V2TaSn (Cmcm), -2.25% biaxial strain in the (001) plane, other dimensions held by DFT-HSE06 -> lowest zone-center optical phonon frequency (negative if imaginary) 79.94 1/cm
orthorhombic ZrGeO4 (Cmmm), at 4 GPa by DFT-HSE06 -> calculated minimum direct band gap 3.204 eV
SnGeN2 (P63/mmc) by PET-OMat-S (machine-learned potential) -> E_form 0.4 eV/atom
cubic FeGe (Pm-3m) by PET-OMat-S (machine-learned potential) -> ω_max(Γ) of the simulation cell 275.9 1/cm
ThSi2-type BaGe2 (I41/amd) by DFT-r2SCAN -> E_form -0.6 eV/atom
A15 W, +1.5% biaxial strain in the (001) plane by DFT-HSE06 -> volume per atom 16 Å3/atom [experiment: unstrained W (Pm-3n): volume = 16.42 Å³/atom (diffraction)]
Ta2Nb2GeSi (P4mm), on the lattice of Ta2Zr2GeSi by DFT-PBEsol -> lowest zone-center optical phonon frequency (negative if imaginary) 69.15 1/cm
trigonal La3YS6 (P3m1), -1.5% biaxial strain in the (11-20) plane by DFT-r2SCAN -> lowest zone-center optical phonon frequency (negative if imaginary) 54.69 1/cm, mean clamped-ion dielectric constant 6.328, long-wavelength index of refraction (isotropic average) 2.516